Calculated properties

[r²SCAN+D3(BJ)] Ga2Sc2Se3Te3 (P2/m): density = 5.317 g/cm3, mean distance to the closest neighbouring atom = 2.598 Å, unit-cell edge length a = 7.062 Å, lattice parameter b = 3.831 Å, unit-cell parameter c = 9.925 Å, angle β between the conventional lattice vectors a and c = 99.06 deg
[r²SCAN] SbFeO3 (R3c) (remark: not the ground state; doubtful: it includes the strain energy of another functional's geometry): formation energy = -1.39 eV per atom
[r²SCAN] kotulskite (PdTe) (P63/mmc): V/N = 21.8 Å³/atom [expt.: volume = 21.17 Å³/atom (diffraction)]
[r²SCAN] RhC6N6H3 (P-31m), +2.4% biaxial strain in the (0001) plane, other dimensions held: directionally averaged hole effective mass (harmonic mean) = 2.833 m_e, E(ε) − E(0) = 4.895 meV per atom, mean in-plane normal stress in the tension-positive convention = 2.367 GPa